formula  symmetry  case  expt.  method  V/N [Å3/atom]
HgS4SnTl2  I-42m, tetragonal  -  -  r²SCAN+rVV10  25.5
HISi2  P3m1, trigonal  -  -  r²SCAN+rVV10  23.3
SbZr  Fm-3m, cubic  -  -  DFT (PBE)  25.0
LiAu2Al  Fm-3m  -  -  r2SCAN meta-GGA  15.2
In8RhY2  P4/mmm, tetragonal  -  -  r2SCAN meta-GGA  23.4
CdZr3  I4/mmm, tetragonal  without spin polarization  -  r2SCAN meta-GGA  22.1
Ga2Ti  Cmmm, orthorhombic  -  -  r2SCAN meta-GGA  15.4
As3Mo3Rb2  P-6m2, hexagonal  -  -  r²SCAN+rVV10  25.9
CaCl2  C2/m, monoclinic  -  CaCl2 (Pnnm): volume 28.09 Å³/atom (diffraction)  HSE06 hybrid DFT  33.5
OsSSn  Pmn21, orthorhombic  -  -  DFT (PBEsol)  17.8
MoRuZr2  Fm-3m, cubic  -  -  DFT (PBE)  18.0
ordered TeI0.5Br0.5  C2/m, monoclinic  -  -  HSE06+D3  34.7
ZrTc2  Fd-3m  -  ZrTc2 (P63/mmc): volume 17.01 Å³/atom (diffraction)  DFT (PBEsol)  16.6
cubic perovskite CaH3Rb  -  -  volume 18.80 Å³/atom (diffraction)  r²SCAN+rVV10  18.1
BiNaSe2  Fdd2, orthorhombic  -  -  r²SCAN+rVV10  26.5
Cs2NaRhF6  R-3m  -  -  r²SCAN+rVV10  16.8